Computed values

PdPt$_6$Ni$_5$ (Immm, no. 71) was studied in r2SCAN, where its calculated band gap equals 0.00 eV. Ti2Zr2S7Se (P3m1) was studied in HSE06+D3(BJ), where its calculated band gap equals 0.63 eV. PbSnTe$_2$ (Amm2, no. 38) was studied in HSE06@PBE, where its calculated band gap equals 0.48 eV. Within r2SCAN, RhAgCu$_6$ (Pmm2, no. 25) is found to have a calculated band gap of 0.00 eV. Within HISS, Ti5Ir (C2/m) is found to have a calculated band gap of 0.00 eV. Co$_7$Au$_2$ (P$\bar{3}$1m, no. 162) (in the Pd$_7$Au$_2$ lattice) was studied in LDA, where its calculated band gap equals 0.00 eV. Within HSE06+D3(BJ), C$_{18}$H$_8$N$_4$Te$_2$ (C2/m, no. 12) is found to have a calculated band gap of 0.00 eV. Hf2RuPt3Si4 (P-4m2) (at 15 GPa) was studied in HSE06, where its calculated band gap equals 0.00 eV. Within B3LYP, Ni2In-type strontium fluoride is found to have a calculated band gap of 8.44 eV. MgGeP2 (I-42d) (at 4.5 GPa) was studied in HSE06, where its calculated band gap equals 1.94 eV. When MgGeP2 (sphalerite, F-43m) at ambient pressure is measured, the band gap is 2.0 eV. barium dititanate (BaTi$_2$O$_5$) (C2/m, no. 12) was studied in r2SCAN, where its calculated band gap equals 2.27 eV. As measured, BaTi2O5 (C2) has a band gap of 3.4 eV (single crystal, optical absorption edge). Within PBEsol+DMFT, AuCu$_2$GaS$_4$ (I$\bar{4}$2m, no. 121) is found to have a calculated band gap of 0.00 eV. boron subphosphide (B$_6$P) (R$\bar{3}$m, no. 166) was studied in optB88-vdW, where its calculated band gap equals 2.47 eV. As measured, it has a band gap of 3.3 eV (300 K, indirect). Ba3MgTa2Se9 (P-3m1) was studied in HSE06, where its calculated band gap equals 0.53 eV. Ta$_2$Nb$_2$Cr$_6$CoNi (P2/m, no. 10) was studied in PBEsol, where its calculated band gap equals 0.00 eV. Within HSE06, Mn2V2O7 (C2/c) is found to have a calculated band gap of 1.98 eV. In experiments on Mn2V2O7 (beta, monoclinic thortveitite-like, C2/m), the band gap is 1.75 eV (powder, UV-vis diffuse reflectance). ZrPd$_8$ (I4/mmm, no. 139) (pressure: 8 GPa) was studied in r2SCAN, where its calculated band gap equals 0.00 eV. Y$_2$Hf$_3$N$_4$ (P$\bar{3}$m1, no. 164) (in the Sc$_2$Hf$_3$N$_4$ lattice) was studied in HSE06, where its calculated band gap equals 0.00 eV. WNi$_4$Al$_3$ (I4/mmm, no. 139) was studied in LDA, where its calculated band gap equals 0.00 eV. zinc telluride (ZnTe) (F$\bar{4}$3m, no. 216) ([110], [001] shear strain component = +1.12%) was studied in r2SCAN, where its calculated band gap equals 1.76 eV. Measurements on unstrained ZnTe (F-43m) find a band gap of 2.26 eV. C$_{20}$H$_8$O$_2$ (P2$_1$/c, no. 14) was studied in rVV10, where its calculated band gap equals 1.69 eV. EuMg$_5$ (F$\bar{4}$3m, no. 216) was studied in HSE06, where its calculated band gap equals 0.00 eV. Within SG4, La$_5$As$_4$Sb (I4/mmm, no. 139) ((001)-plane biaxial strain: +0.75%) is found to have a calculated band gap of 0.00 eV. Within optB88-vdW, C$_{10}$H$_{10}$O$_4$S$_2$ (P$\bar{1}$, no. 2) (pressure: 8 GPa) is found to have a calculated band gap of 2.39 eV. Within LDA, NpAlGa (P6/mmm, no. 191) (P6/mmm-ordered, unlike-pair fraction 40%) is found to have a calculated band gap of 0.00 eV. Ru$_2$P$_2$SeS (P$\bar{1}$, no. 2) (P$\bar{1}$-ordered, unlike-pair fraction 36%) was studied in M06-HF, where its calculated band gap equals 5.49 eV. HfZrCu$_2$Ga$_2$ (P$\bar{3}$m1, no. 164) was studied in HSE06, where its calculated band gap equals 0.00 eV. Within rev-vdW-DF2, arsenic (As) (P4$_2$/mnm, no. 136) is found to have a calculated band gap of 0.00 eV. Experiment gives As (grey amorphous) a band gap of 1.2 eV (300 K). Within HSE06, CeZnIn (P6$_3$/mmc, no. 194) ((11$\bar{2}$0)-plane biaxial strain: +1.5%) is found to have a calculated band gap of 0.00 eV. Cr$_3$Pt$_4$ (I4/mmm, no. 139) was studied in r2SCAN, where its calculated band gap equals 0.00 eV. Within LDA, C22H12N2O2S (P-1) (at 4 GPa) is found to have a calculated band gap of 0.55 eV. Cr2Ga2SeS5 (Cm) (spins ferromagnetic) was studied in r2SCAN, where its calculated band gap equals 1.30 eV.